| Compound | Space group | System | lab value | Method | Remark | Volume [Å³ per atom] |
|---|---|---|---|---|---|---|
| V3N2 | R-3c, No. 167 | - | - | rSCAN | - | 9.7 |
| VPd | Pmma, No. 51 | +1.5% uniaxial strain along [100] | - | AM05 | - | 13.7 |
| CoB | Pnma, No. 62 | -0.8% biaxial strain in the (001) plane | unstrained CoB (Pnma): volume = 7.86 Å³/atom (diffraction) | r²SCAN | - | 7.5 |
| ZnSc2SeS3 | Cm, No. 8 | - | - | r²SCAN | - | 25.8 |
| ScTaN2 | P6_3/mmc, No. 194 | - | - | TM | - | 10.8 |
| AlGaAsSb | Cc | - | - | r²SCAN | - | 25.8 |
| Ir2NiGa | P4/mmm, No. 123 | - | - | HSE06 | - | 12.9 |
| SrCaRu2Ge2 | P4mm, No. 99 | - | - | PET-OMAD-S (machine-learned potential) | - | 21.3 |
| Be4Zn4S5Se3 | R3m, No. 160 | - | - | PET-OMAD-S (machine-learned potential) | - | 17.8 |
| AgO | P42/mmc | - | AgO (C2/c): volume = 13.33 Å³/atom (diffraction) | BLYP | - | 15.8 |
| MgZn6O7 | Imm2 | - | - | MACE-MPA-0 (machine-learned potential) | - | 12.4 |
| Mg5ZnO6 | P-4m2 | at 1.5 GPa | - | PET-OMAD-S (machine-learned potential) | - | 14.3 |
| Y6Pd2LiAg3 | I4mm, No. 107 | - | - | LDA | - | 21.4 |
| CaMg5Bi4 | P-3m1, No. 164 | - | - | GGA-PBEsol | - | 28.5 |
| Y3LuCo4 | Cm, No. 8 | at 7.5 GPa | - | GGA-PBEsol | - | 17.4 |
| Ca2Zn2SiAl | P-6m2 | - | - | HSE06 | doubtful: it relaxed to a cell whose proportions differ from the given one's by over 8% | 22.4 |
| scheelite-type CaMoO4 | - | -1% uniaxial strain along [001] | unstrained CaMoO4 (I41/a): volume = 12.99 Å³/atom (298 K, diffraction) | GGA-PBEsol | - | 12.7 |
| L12 Ni3Ge | Pm-3m, No. 221 | -3% biaxial strain in the (111) plane | - | LDA | - | 10.2 |
| BSe | R-3m, No. 166 | +1.6% biaxial strain in the (0001) plane | - | r2SCAN+D4 | - | 16.7 |
| RbSnP | R3m, No. 160 | - | - | LDA | - | 29.6 |
| CoAg2Cu | P4/mmm, No. 123 | - | - | GGA-PBEsol | - | 13.9 |
| IrPd3In4 | P4/mmm, No. 123 | - | - | r2SCAN+SOC | - | 17.2 |
| MgAgNiAl | F-43m, No. 216 | - | - | EAM (force field) | - | 17.1 |
| Sn2AsI | R-3m | - | - | PET-OMAD-S (machine-learned potential) | - | 29.5 |